DFT results

With optB88-vdW, we obtain for WNbS2Se2 in P3m1 a lowest zone-center optical phonon frequency (negative if imaginary) of 20.56 cm⁻¹. Calculations on tetragonal monostrontium ruthenate in I4/mcm, tetragonal with SevenNet-l3i5 (machine-learned potential) yield a V/N of 13 Å³/atom. Experiment gives SrRuO3 (Pnma) a volume of 12.08 Å³/atom (diffraction).